Computed values

At the PBEsol level, the (10-10) surface of Mg2ZnO3 [P-3m1] (5.2 Å film) shows a surface energy of 2.32 J/m2.
At the PBEsol level, a (110)-oriented B2 YRh surface (thickness t = 19.1 Å) shows a surface energy of 1.42 J/m2.
According to r²SCAN, the (001) surface of rock-salt SrS [Fm-3m] (11.8 Å film) has an ionization potential of 4.70 eV.
At the PBE level, the neutral Se vacancy (V_Se) in TlSe-type thallium indium diselenide (32-atom host supercell, chemical potentials taken from the elemental phases) shows a formation energy of 2.00 eV.
In the lab, ZnSnO3 (phase not stated) shows a band gap of 3.5 eV (1e+20 carriers per cm³). At the PBEsol level, a (001)-oriented surface of monoclinic ZnSnO3 (zinc metastannate) [C2/m] (thickness t = 5.9 Å) shows a calculated band gap of 1.92 eV.
According to PBEsol, the neutral In vacancy (V_In) (site 6 of 6) in triclinic In6PAs5 [P1] (24-atom host supercell, chemical potentials taken from the elemental phases) has a formation energy of 3.40 eV.
According to PBE, a N-for-O substitution (N_O) in PdCoO2 delafossite (doped with 7.14% nitrogen) (remark: doubtful) has a density of states within about 0.4 eV of the Fermi level of 0.432 states/eV per atom.
According to RPBE, a (100)-oriented monoclinic Pb6S5Se surface [C2/m] (thickness t = 6.4 Å) has an ionization potential of 4.22 eV.
According to r²SCAN, a neutral Ga vacancy (site 4 of 4) in Ga4Al2N5P [P3m1] (36-atom cell, from the pure elements) (remark: doubtful: it includes the strain energy of another functional's geometry) has a formation energy of 6.16 eV.
When CaLi2 (Fd-3m) is measured, the volume is 28.94 Å³/atom (diffraction). According to SevenNet-0 (machine-learned potential), tetragonal Ca-Li compound CaLi2 [I4_1/amd] has a volume of 27.5 Å³/atom.
According to PBE, a (0001)-oriented surface of rhombohedral CoTiO3 (cobalt metatitanate) [R-3] (thickness t = 14.0 Å) has a surface energy of 0.72 J/m2.
According to PBE, a film, in (110) orientation, of ZnO (zinc(II) oxide) (~10 Å thick, outermost Zn replaced by Mg) has an electron affinity of 3.79 eV.
According to PBE, tetragonal aluminum indium gallium nitride (AlIn4Ga3N8) [P-4] has a density of 6.154 g/cm³, a mean distance to the nearest neighbour of 2.013 Å, a lattice constant a of 4.781 Å, a lattice constant c of 9.530 Å, a mean distance from In to its 4 nearest neighbours of 2.168 Å and a mean distance from Al to its 4 nearest neighbours of 1.939 Å.
According to r²SCAN, monoclinic Rb6IBr5 [C2/m] has a volume of 36.7 Å³/atom.
According to PBE, a free-standing 2D crystal of hafnium zirconium tin selenide (HfZr3Sn4Se16) has a work function of 5.83 eV.
In the lab, Li3Sb (Fm-3m) shows a band gap of 1.25 eV (β). At the PBEsol+D3(BJ) level, cubic lithium antimonide shows a calculated widest gap near the Fermi level of 0.726 eV and a calculated gap between filled and empty levels of 0.726 eV.
According to PBE, a (001)-oriented face-centered cubic copper surface (thickness t = 10.9 Å) has a density of states within about 0.2 eV of the Fermi level of 0.304 states/eV per atom.
According to PET-OMat-S (machine-learned potential), a (010)-oriented monoclinic Au-Cu-Sn compound AuCu3Sn4 surface [C2/m] (thickness t = 8.4 Å) has a surface energy of 0.74 J/m2.
According to PET-MAD-S 1.6 (machine-learned potential), rhombohedral Cs2HF [R-3m] (remark: without LO-TO splitting) has a highest zone-center phonon of 624 cm-1.
According to LDA, Sn substituting for In (next to 1 As and 3 P) in In3NPAs [P3m1] (5.56% Sn) has a calculated gap between filled and empty levels of 0.000 eV.
At the PBE level, the (11-20) surface of BaAu2 [P6/mmm] (9.6 Å film) (remark: doubtful: it includes the strain energy of another functional's geometry) shows a surface energy of 0.58 J/m2.
At the MACE-MPA-0+D3(BJ) (machine-learned potential) level, tetragonal SnSiO4 [P-42_1m] shows a volume of 10.0 Å³/atom.
At the r²SCAN level, rhombohedral GeSi9 [R3m] shows a lattice constant a of 3.862 Å and a lattice constant c of 47.26 Å.
At the PBEsol level, a Si-for-P substitution (Si_P) in cubic Ga4As3P [P-43m] (1-in-4 replacement) shows a lattice constant a of 5.613 Å, a mean distance from the doped site to its 4 nearest neighbours of 2.384 Å and a change in volume per atom of 0.476 %.